At the r²SCAN+rVV10 level, CrVO4-type AlPO4 shows a cell volume per atom of 9.6 Å³/atom. As measured, AlPO4 (P3121) has a volume of 12.86 Å³/atom (diffraction). At the r²SCAN+rVV10 level, CsCl-type KBr shows a cell volume per atom of 30.4 Å³/atom. Experiment gives KBr (Fm-3m) a volume of 35.94 Å³/atom (diffraction). According to r²SCAN+U, Cr2VO7 in No. 1 has a net magnetic moment μ of 0.00 μB/atom. According to PBE, RuBe2 in P-62m has a ρ_calc of 6.19 g/cc, an energy relative to the most stable decomposition products of 340 meV atom⁻¹, a cohesive energy (E_coh) of 4.72 eV/atom and a DOS at the Fermi level of 0.53 per eV per atom.